Simulation summary

With DFT (PBE), we obtain for roquesite (CuInS$_{2}$) a ΔH$_{f}$ of -0.49 eV atom⁻¹. When it is measured, the formation enthalpy is -222 kJ/mol (give or take 0.034, from 902 to 1,110 K, by Knudsen-cell mass spectrometry).